Simulation summary

- hexagonal BaPt3B2 (No. 191): PET-MAD-S 1.6 (machine-learned potential) volume 15 Å³/atom
- cubic SrAg5 (No. 216): DFT-LDA volume 19 Å³/atom [measured: SrAg5 (P6/mmm): volume 21.29 Å³/atom (diffraction)]
- rhombohedral Sn3SbO4F3 (No. 146): r2SCAN meta-GGA volume 18 Å³/atom
- rhombohedral ordered Mg0.25Hg0.75S0.5Te0.5 (No. 160), biaxially strained by +2% in the (0001) plane: DFT (PBEsol) volume 30 Å³/atom
- monoclinic AsSO3F (No. 11): DFT-LDA volume 15 Å³/atom
- rhombohedral ordered Sn0.6Si0.2Ge0.2 (No. 160): GFN1-xTB (tight binding) volume 29 Å³/atom
- MgCaO2 (R-3m), -0.8% biaxial strain in the (0001) plane: DFT (PBEsol) volume 11 Å³/atom
- trigonal stannous sulfide (No. 156), biaxially strained by +0.75% in the (0001) plane: r²SCAN+rVV10 volume 28 Å³/atom [measured: unstrained SnS (Pnma): volume 24.31 Å³/atom (diffraction)]
- CuAu-ordered In0.5Ga0.5Sb: PET-OMAD-S (machine-learned potential) volume 32 Å³/atom
- orthorhombic Ba2SbAsO7 (No. 74): SevenNet-l3i5 (machine-learned potential) volume 15 Å³/atom
- trigonal Zr3NbAl2C2 (No. 156): r2SCAN meta-GGA volume 17 Å³/atom
- tungstenite (tungsten(IV) sulfide) (No. 194): rev-vdW-DF2 volume 18 Å³/atom [measured: volume 17.68 Å³/atom (diffraction)]